Computed values

- In3 O4 P1 (space group P6_3): r2SCAN+rVV10 shear modulus 20 GPa, Young's modulus 46 GPa
- MgBe3Te4 (space group Pmn21): r2SCAN+rVV10 energy of formation -0.56 eV/atom
- LiAlP2S6 (space group P-31c): HSE06+D3 volume 18.5 Å³/atom
- KPbO3 (space group Pm-3m): r2SCAN+rVV10 shear modulus 41 GPa, Young's modulus 107 GPa
- NiIrSi (space group Pnma): DFT-r2SCAN energy of formation -0.55 eV/atom
- Mo1 S2 Se2 W1 (space group P-6m2): HSE06+D3 calculated band gap 0.86 eV; vs experiment: Mo1 S2 Se2 W1 (alloy, P63/mmc): optical gap = 1.74 eV (nanostructure, UV-Vis absorbance)
- Ca5 Fe2 N4 (space group P4/ncc): DFT-r2SCAN density 3.06 g/cm³, energy above competing phases 44 meV/atom, cohesive energy 4.35 eV/atom
- O6 Pb1 Ra2 Ti1 (space group P4mm): DFT-r2SCAN density-of-states mass of the electrons 0.44 mₑ, density-of-states mass of the holes 4.48 mₑ, electrons' least distance to the next band, among the states near their edge 2.70 eV, electron mass in the lightest direction 0.38 mₑ, electron mass in the heaviest direction 0.64 mₑ, distance from the electrons' edge to the other spin's 0.00 eV
- Nb9Bi (space group P4/nmm): DFT-r2SCAN net moment 0.00 μB/atom
- ZrSi2 (space group Cmcm), (130) surface: DFT-r2SCAN work function 4.22 eV; vs experiment: ZrSi2 (Cmcm): work function = 3.95 eV
- Ba2 O16 Te7(601) surface (space group C2): DFT-r2SCAN (remark: perhaps lowered by a distortion) surface energy 0.41 J/m2
- ScAl5N5 (space group P3m1): DFT-r2SCAN ratio of the second-greatest to the greatest of the three principal plasma energies 1, share of sunlight that a flat surface absorbs 65 %, transmittance of daylight through a film 200 nm thick 2 %, plasmonic quality −ε1/ε2 at 555 nm 0.00, reflectance at 555 nm 24 %, contrast of the reflectance between polarisations at 555 nm 2 points
- SrAcGaTiO6 (space group P21/m): PBE0, of the electrons alone, at long wavelengths birefringence 0.013, refractive index 2.107
- Be1 S3 Si1 (space group Pmna): DFT-r2SCAN volume 19.3 Å³/atom
- Cu1 Ge3 La1 (space group I4mm): DFT-r2SCAN net moment 0.00 μB/atom
- Cu3 Ge4 Li8 Zn1 (space group P-43m): r2SCAN+rVV10, from the optical spectrum plasma energy of the free electrons 5.92 eV